Computed values

At the GGA-PBE level, CuCrAsI in R3m ((0001) plane strained biaxially by +3%) shows a strain normal to the (0001) plane of -3.227 %.
According to PET-OMAD-S (machine-learned potential), Cu4InAu3Sn4 in P4mm ((001) plane strained biaxially by -0.8%) has a volume of 18 Å³/atom.
At the r2SCAN+rVV10 level, MgSn3O4 in P4mm shows an electron effective mass of 0.47 m_e.
At the GGA-PBEsol level, ZnSnSb2 in I-42d (+1.6% uniaxial strain along [001], other dimensions held) shows an energy relative to the unstrained cell of 1.600 meV/atom and a uniaxial stress, positive in tension of 1.097 GPa.
Experiment gives CePtSn (Pna21) a volume of 23.07 Å³/atom (diffraction). According to PET-OMat-S (machine-learned potential), CePtSn in Pnma has a volume of 23 Å³/atom.
When ZnO (P63mc) is measured, the band gap is 3.2 eV (300 K). At the PBE0@PBE level, B4 zinc(II) oxide shows a computed band gap of 3.3 eV.
According to GGA-PBE, zinc-blende SiGe ((001) plane strained biaxially by -1.5%) has a lowest optical phonon at the zone centre (negative if imaginary) of 407.0 cm⁻¹.
At the PET-OMat-S (machine-learned potential) level, LuPb2 in I4/mmm shows a formation energy of -0.1 eV/atom.
Experimentally, unstrained InP (F-43m) has a volume of 25.03 Å³/atom (diffraction). According to GGA-PBEsol, zinc-blende indium(III) phosphide (uniaxial strain ε = -1.5% along [110]) has a volume of 25 Å³/atom.
At the GGA-PBEsol level, ThNi2 in Fd-3m shows a formation energy of -0.4 eV/atom.
According to r²SCAN, ZrTiNb4N6 in C2 has a formation energy of -1.5 eV/atom.
As measured, WO3 (P6/mmm) has a volume of 14.99 Å³/atom (diffraction). At the GGA-PBE level, hexagonal tungstic oxide in P6/mmm shows a volume of 15 Å³/atom.
According to MACE-MPA-0 (machine-learned potential), ZnCuIn4O8 in F-43m has a volume of 13 Å³/atom.
Experiment gives Ag8SnSe6 (β', Pmn21) a = 11.07 Å (298 K, on the paper's own axes). Experiment gives unstrained Ag8SnSe6 (Pmn21) a density of 7.01 g/cm³ (298 K, directly measured, not X-ray). According to GGA-PBE, orthorhombic Ag8SnSe6 ((001) plane strained biaxially by -1.5%) has a lattice constant a of 7.982 Å, a lattice constant b of 7.809 Å, a lattice constant c of 11.49 Å, a density of 6.751 g/cm³, a mean distance to the nearest neighbour of 2.603 Å and a shortest distance from Se to its first shell of neighbours of 2.547 Å.
According to r²SCAN, In3GaAs4 in R3m (under biaxial strain of +1.6% in the (0001) plane, other dimensions fixed) (remark: without LO-TO splitting) has a highest zone-center phonon of 245 cm-1.
Experiment gives CaSO4 (Cmcm) a volume of 12.63 Å³/atom (diffraction). At the r²SCAN level, anhydrite II (calcium sulphate) shows a volume of 13 Å³/atom.
Experimentally, unstrained MgO (rocksalt, Fm-3m) has a highest zone-centre phonon of 401 cm⁻¹ (powder, IR absorption). According to r²SCAN, wurtzite MgO in P63mc (+2.4% uniaxial strain along [0001]) (remark: without LO-TO splitting) has a highest zone-center phonon of 541 cm-1.
According to LDA, Sr2HfPbO6 in P4/mmm has a computed smallest direct gap of 1.293 eV.
According to GGA-PBEsol, MgGeSb2 in R3m (constrained to the MgSnSb2 lattice) has a mean distance to the nearest neighbour of 2.722 Å and a mean distance from the Ge site to its 4 nearest neighbours of 2.802 Å.
According to r2SCAN+D3(BJ), orthorhombic SiSe2 in Ibam (+1.5% biaxial strain in the (001) plane) has a hole mass (harmonic mean over directions) of 1.401 m_e, an energy relative to the unstrained cell of 0.783 meV/atom and a mean in-plane stress, positive in tension of 0.339 GPa.
According to GGA-PBEsol, BaSrBi6 in P4/mmm (uniaxial strain ε = -3% along [100]) has a volume of 32 Å³/atom.
According to GGA-PBE, dicobalt germanide in Pnma (remark: doubtful) has a formation energy of -0.1 eV/atom.
According to GGA-PBE, InAlPSb in Pmm2 has a computed smallest direct gap of 0.218 eV.
According to r²SCAN, NbNiAl2 in I-4m2 has a density of states within about 0.2 eV of the Fermi level of 0.821 states/eV per atom and a mean Fermi velocity of 3.164 10⁵ m/s.